Simulation summary

## TiTaWSi₆ in P2, no. 3, uniaxially strained by +1.5% along [001]
PBEsol results
average volume per atom: 13.9 Å^3/atom

## La₂NiSiO₆ in P4/mmm, no. 123, at 9 GPa
MACE-MPA-0 (machine-learned potential) results
remark: not the ground state
average volume per atom: 10.9 Å^3/atom

## Pb₂SSe in P4/mmm, no. 123, uniaxially strained by +2% along [001]
PBEsol results
average volume per atom: 27.5 Å^3/atom

## SnPb2CGe2 in P3m1
rev-vdW-DF2 results
average volume per atom: 25.3 Å^3/atom

## Cu2TlSe2 in I4/mmm, +3% uniaxial strain along [100]
r²SCAN results
average volume per atom: 21.6 Å^3/atom

## GeSi₉C₄ in Cm, no. 8
GFN1-xTB (tight binding) results
average volume per atom: 15.5 Å^3/atom

## α-tungstia in P4/nmm, no. 129
PET-MAD-S 1.6 (machine-learned potential) results
average volume per atom: 13.9 Å^3/atom
expt.: volume 13.83 Å³/atom (diffraction)

## Fe₄PtNi₃ in C2/m, no. 12
SevenNet-0 (machine-learned potential) results
average volume per atom: 11.8 Å^3/atom

## Hf2Zr2C3N in R-3m
PBE results
average volume per atom: 12.6 Å^3/atom

## elemental tin in Pm-3m, no. 221
PBEsol results
average volume per atom: 27.9 Å^3/atom
expt.: Sn (I41/amd): volume 27.05 Å³/atom (diffraction)

## Pb2HfSnO6 in Pmm2
PBEsol results
average volume per atom: 13.9 Å^3/atom

## MoCr2Si6 in C222, +1% biaxial strain in the (001) plane
PET-OMat-S (machine-learned potential) results
average volume per atom: 12.7 Å^3/atom

## MgCdTe₂ in P3m1, no. 156, uniaxially strained by +3% along [11-20]
PET-MAD-S 1.6 (machine-learned potential) results
average volume per atom: 34.8 Å^3/atom

## MgZnO₂ in R-3m, no. 166
PBEsol results
average volume per atom: 9.5 Å^3/atom

## Ti₄CoAlN₂ in P-6m2, no. 187
PET-OMAD-S (machine-learned potential) results
average volume per atom: 12.0 Å^3/atom

## NaLaTi2O6 in P4/mmm
PBE results
average volume per atom: 11.9 Å^3/atom